First-principles data

In3GaSe4 (Cm, monoclinic), 2D slab, 1-layer slab | HISS+SOC | calculated electronic band gap: 2.66 eV
T-yttrium orthoniobate, (001) surface, 5.4 Å slab | LDA (remark: doubtful: it includes the strain energy of another functional's geometry) | specific surface energy: 1.11 J m⁻²
TaVMo (P4/nmm, tetragonal), (100) surface, 7.8 Å slab | HSE06 | density of states N(E) averaged over approximately EF ± 0.2 eV: 0.598 states/eV per atom
BaSr4Ca4 (I4/mmm, tetragonal), potassium incorporated on the strontium sublattice (KSr), 1-in-12 replacement | PBEsol | density of states N(E) averaged over approximately EF ± 0.4 eV: 1.358 states/eV per atom
Ti6NO (P-31c, trigonal) | PBEsol | elastic stiffness coefficient c33: 334.3 GPa | elastic stiffness coefficient c44: 93.48 GPa | VRH Poisson's ratio: 0.257 | aggregate compressional wave velocity VP: 7.626 km/s | polycrystalline transverse sound velocity: 4.359 km/s | θD from elastic constants: 608.8 K
actinium sesquioxide (P-3m1, trigonal), nitrogen incorporated on the oxygen sublattice (NO) (6-fold site), 1-in-27 replacement | SevenNet-0 (machine-learned potential) | substitution energy: 4.98 eV
Rb3NaMo2O8 (P-3m1, trigonal), tungsten incorporated on the molybdenum sublattice (WMo), 1-in-6 replacement | HSE06 (remark: doubtful: it includes the strain energy of another functional's geometry) | substitution energy: -0.60 eV
BaSrGe3 (C2/c, monoclinic), aluminum incorporated on the germanium sublattice (AlGe) (site 2 of 3), 1-in-18 replacement | HSE06 | density of states N(E) averaged over approximately EF ± 0.4 eV: 0.349 states/eV per atom
TaW2ReSe8 (Pmm2) | r2SCAN+D3(BJ) | net spin moment: 0.03 μB/atom
La3TlC (Pm-3m), neutral La interstitial, 35-atom cell | WC | density of states N(E) averaged over approximately EF ± 0.4 eV: 0.705 states/eV per atom
HfZrVS6 (Cm, monoclinic), 2D slab, 1-layer slab | LDA (remark: doubtful: it includes the strain energy of another functional's geometry) | ΔEf: -1.44 eV per atom
HfZr2TaN4 (P3m1) | MS-B86bl | density of states N(E) averaged over approximately EF ± 0.4 eV: 0.326 states/eV per atom
MgFeBi2O6 (R3), Sb substituting for Bi (site 2 of 2), 1 in 8 | PBEsol (remark: doubtful: the cells may differ in a second way, such as a distortion that only some of them made, so their differences needn't come from the stated change) | substitution energy: 1.44 eV
CsCo2S2 (I4/mmm), (100) surface, 3.7 Å film | PBEsol+DMFT | largest persistent d-electron local moment in the paramagnet: 1.016 μB | max. instantaneous d moment: 1.609 μB | quasiparticle mass enhancement: 3.441
Zr3InB (Pm-3m) | PET-OMat-S (machine-learned potential) | Hill shear modulus: 71.91 GPa | Hill-averaged Young's modulus: 177.4 GPa | elastic stiffness coefficient c11: 222.1 GPa | elastic stiffness coefficient c12: 55.60 GPa | elastic stiffness coefficient c44: 65.20 GPa | VRH Poisson's ratio: 0.234
columbium (Im-3m, cubic), substitutional lanthanum (LaNb), 1-in-32 replacement | HSE06 | density of states N(E) averaged over approximately EF ± 0.4 eV: 1.139 states/eV per atom
In4Se3S (R3m, rhombohedral), lead incorporated on the indium sublattice (PbIn) (site 1 of 4), 1-in-16 replacement | rVV10 | substitution energy: 1.12 eV
CeSbTe (P4/nmm, tetragonal) | PBEsol+SOC | net spin moment: 0.16 μB/atom
Hf4TiZn5 (P4/mmm), (101) surface, 9.5 Å film | LDA (remark: doubtful: it includes the strain energy of another functional's geometry) | specific surface energy: 2.65 J m⁻²
InAlP2 (Pm, monoclinic), lead incorporated on the indium sublattice (PbIn) (site 3 of 3), 1-in-6 replacement | HSE06 | calculated largest spacing between adjacent energy levels near the Fermi level: 0.584 eV | calculated energy separation between the highest filled and lowest empty states: 0.000 eV; vs experimental value: In0.5Al0.5P (zincblende random alloy, F-43m): smallest direct gap = 2.6 eV (film, low-temperature optical absorption)
HfNb2Sb (Cmcm, orthorhombic) | r2SCAN | density of states N(E) averaged over approximately EF ± 0.2 eV: 0.616 states/eV per atom
TiAgIn (C2/m, monoclinic), (001) surface, 9.6 Å slab | LDA (remark: doubtful: a label or description may not fit the structure that was computed) | density of states N(E) averaged over approximately EF ± 0.2 eV: 0.979 states/eV per atom | spin polarization near EF: -6.95 % | largest local spin magnetic moment μ_spin: 0.847 μB
La5AgSn2 (I4/mmm, tetragonal), zinc incorporated on the silver sublattice (ZnAg), 1-in-4 replacement | PBEsol | density of states N(E) averaged over approximately EF ± 0.4 eV: 1.059 states/eV per atom
CsBiO2 (C2/c, monoclinic), lead incorporated on the bismuth sublattice (PbBi), 1-in-8 replacement | PBEsol0 (remark: doubtful) | calculated largest spacing between adjacent energy levels near the Fermi level: 2.000 eV